Within r2SCAN, Li4TiCO6 (C2) (-3% biaxial strain in the (001) plane, other dimensions held) is found to have a directionally averaged hole effective mass (harmonic mean) of 1.947 m_e, a strain energy of 11.95 meV/atom and a mean in-plane stress (negative in compression) of -6.934 GPa. Within PET-OMAD-S (machine-learned potential), VHf3C2N2 (P3m1) (remark: without LO-TO splitting) is found to have a highest Γ-point phonon frequency of 659 cm⁻¹. BaCaCr2O6 (P4/mmm) was studied in r2SCAN (remark: not the ground state; doubtful: it includes the strain energy of another functional's geometry), where its formation energy from the elements equals -2.6 eV per atom. Within HSE06@PBE, a nanosheet of Bi2Te2Se is found to have a calculated direct band gap of 1.684 eV. Within PBE, NiCoRuSi6 (P3m1) (under 15 GPa) is found to have an average DOS within approximately ±0.2 eV of the Fermi level of 0.317 states/eV per atom. Measurements on InP (F-43m) find a volume of 25.27 Å³/atom (diffraction). Within PET-OMAD-S (machine-learned potential), wurtzite InP (P63mc) is found to have a volume per atom of 25 A^3/atom. 4H-silicon carbide ((0001) biaxial strain, ε = +0.75%) was studied in PET-OMat-S (machine-learned potential), where its lowest optical phonon frequency at Γ (imaginary shown as negative) equals 191.8 cm⁻¹. Within PW91, SnZnFe4W2 (R-3m) (FM spin arrangement) is found to have a net spin moment of 0.2 μB/atom. ordered Sn0.5Ge0.5O (Cm) was studied in RPBE, where its calculated electronic band gap equals 1.6 eV. AgSbO2 (C2/m) was studied in SevenNet-0 (machine-learned potential), where its lowest optical phonon frequency at Γ (imaginary shown as negative) equals -27.02 cm⁻¹. When unstrained Gd2CuO4 (I4/mmm) is measured, the volume is 12.85 Å³/atom (diffraction). Within MACE-MPA-0 (machine-learned potential), Gd2CuO4 (I4/mmm) (-0.5% uniaxial strain along [110]) is found to have a volume per atom of 13 A^3/atom. Within PBE0@PBE, Bi2S2Te (I41md) is found to have a calculated electronic band gap of 2.7 eV. Within PBEsol, Sc3In3GaN7 (R3m) (+0.75% biaxial strain in the (0001) plane) is found to have an average electron effective mass of 0.31 m_e. thiospinel nickel cobalt sulfide (-3.6% equibiaxial strain in (110), other strain components zero) was studied in PET-OMat-S (machine-learned potential), where its strain energy equals 38.45 meV/atom and its mean in-plane stress (negative in compression) equals -12.84 GPa. Within PBE, ordered Ge1.5Si1.5N4 (R3) is found to have a unit-cell parameter a of 9.440 Å, a length of lattice vector c of 5.796 Å, a density of 4.613 g/cm³, a mean nearest-neighbour (NN) spacing of 1.774 Å, a d_min(Ge–first shell) of 1.823 Å and a largest Ge–ligand distance in the first coordination shell of 1.875 Å. trigonal tellurium ((0001) biaxial strain, ε = +1%) was studied in PBE, where its strain energy equals 0.425 meV/atom and its mean in-plane stress (negative in compression) equals 0.213 GPa. Within PBE, dolomite-type SrB2SnO6 (R-3) (remark: without LO-TO splitting) is found to have a highest Γ-point phonon frequency of 1194 cm⁻¹. AlMg10As (Amm2) was studied in r2SCAN+rVV10, where its average DOS within approximately ±0.4 eV of the Fermi level equals 0.359 states/eV per atom. Ni2CoMn3P3 (Amm2) was studied in LDA (VWN), where its electronic density of states at the Fermi level N(EF) equals 0.514 states/eV per atom, its spin polarization near the Fermi level equals -66.30 % and its largest local magnetic moment (spin contribution) equals 2.514 μB. In the lab, Ni (Fm-3m) shows a Debye temperature of 450 K (calorimetric, low-temperature limit). fcc nickel was studied in PBEsol, where its Debye temperature from elastic wave velocities equals 515.5 K. Within PBEsol, MnPbAs2 (R3m) (under 4 GPa) is found to have a calculated electronic band gap of 0.0 eV. Within PBE, Ga3AlLi4O8 (P-3m1) is found to have a directionally averaged hole effective mass (harmonic mean) of 1.403 m_e. InAlAsSb (Pmm2) was studied in PBEsol, where its volume per atom equals 29 A^3/atom. TlGaCr4C2 (P-6m2) was studied in PBEsol, where its volume per atom equals 12 A^3/atom.